First-principles data

r²SCAN predicts that Ca substituting for Ba in Ba2LaRuO6 [R-3] (1 in 6) (remark: not the ground state) has a cell length a of 6.059 Å, a c-axis length of 14.53 Å and a ΔV_atom/V_atom of -1.869 %.

r²SCAN predicts that Pd substituting for Nb (Pd(Nb)) in trigonal NbS [P3m1, #156] (sublattice concentration 1/18) has a cell length a of 3.311 Å, a c-axis length of 3.319 Å, a doped-site bond distance d_avg, averaged over the 6 nearest neighbours of 2.579 Å and a ΔV_atom/V_atom of 0.801 %.

r2SCAN+D3(BJ) predicts that Bi substituting for Se (Bi(Se)) (site 1 of 2) in monoclinic PtSSe [C2/m, #12] (sublattice concentration 1/8) has a cell length a of 21.24 Å, a b-axis lattice constant of 3.671 Å, a c-axis length of 6.356 Å, a doped-site bond distance d_avg, averaged over the 3 nearest neighbours of 2.721 Å and a ΔV_atom/V_atom of -1.121 %.

r²SCAN gives P substituting for Se (P(Se)) in tetragonal GaZrSe [P4/nmm, #129] (sublattice concentration 1/8) a cell length a of 3.685 Å, a c-axis length of 8.543 Å and a ΔV_atom/V_atom of -0.313 %.

r²SCAN predicts that RhNiCu2Al4 [C2] has a cell length a of 5.889 Å, a b-axis lattice constant of 11.69 Å and a c-axis length of 2.954 Å.

r²SCAN gives Sb substituting for Si (site 2 of 7) in 21R-SiC [R3m] (3.57% Sb) a cell length a of 3.096 Å, a c-axis length of 53.12 Å, a doped-site bond distance d_avg, averaged over the 4 nearest neighbours of 2.052 Å and a ΔV_atom/V_atom of 1.611 %.

GGA-PBEsol gives a (100) film of MgHfBi (about 11 Å thick ({110} on the underlying tetragonal axes)) a cell length a of 4.331 Å, a b-axis lattice constant of 7.497 Å, an average nearest-neighbor distance of 2.983 Å and a distance between the outermost atomic planes of 9.165 Å.

r²SCAN gives orthorhombic MoTi2Ge6 [C222, #21] a cell length a of 4.891 Å, a b-axis lattice constant of 8.491 Å and a c-axis length of 6.707 Å.

r2SCAN+D3(BJ) predicts that trigonal TaHfSSe3 [P3m1, #156] has a cell length a of 3.590 Å and a c-axis length of 12.27 Å.

HSE gives a sheet of TlOCl a cell length a of 3.680 Å, a b-axis lattice constant of 4.189 Å and a distance between the outermost atomic planes of 5.789 Å.

r²SCAN gives trigonal Cu3FrS2 [P-3m1, #164] a cell length a of 5.347 Å and a c-axis length of 6.867 Å.

r²SCAN gives rhombohedral Fe9W2Hf [R-3m, #166] a cell length a of 4.811 Å and a c-axis length of 23.56 Å.

r²SCAN predicts that trigonal Al6CuPt3 [P3m1, #156] has a cell length a of 4.205 Å, a c-axis length of 10.25 Å, a crystallographic density Dx of 8.580 g/cc, an average nearest-neighbor distance of 2.498 Å and a shortest interatomic distance d_min of 2.456 Å.

r²SCAN gives orthorhombic CoMnSi [Pnma, #62] a cell length a of 5.775 Å, a b-axis lattice constant of 3.705 Å, a c-axis length of 6.741 Å, a crystallographic density Dx of 6.538 g/cc, an average nearest-neighbor distance of 2.344 Å and a Si–neighbour distance averaged over the 9 closest atoms of 2.420 Å. Measurements on it find a = 5.835 Å (powder, Guinier X-ray diffraction, on the paper's own axes).

r²SCAN predicts that SnSi5C2Ge4 [P3m1] has a cell length a of 3.719 Å and a c-axis length of 18.47 Å.

r²SCAN predicts that tetragonal GeSi4 [I41/amd, #141] has a cell length a of 3.876 Å, a c-axis length of 27.38 Å, a crystallographic density Dx of 2.986 g/cc, an average nearest-neighbor distance of 2.366 Å and a minimum interatomic distance excluding H atoms of 2.359 Å.